At the PBEsol level, ZrAgZn2 (Fm-3m) shows a volume of 16.2 Å^3/atom.
According to GFN1-xTB (tight binding), the zirconium selenide Zr2Se (P63/mmc) (remark: doubtful: it relaxed to a cell whose proportions differ from the given one's by over 8%) has a volume of 26.7 Å^3/atom. When Zr2Se (Pnnm) is measured, the volume is 19.91 Å³/atom (diffraction).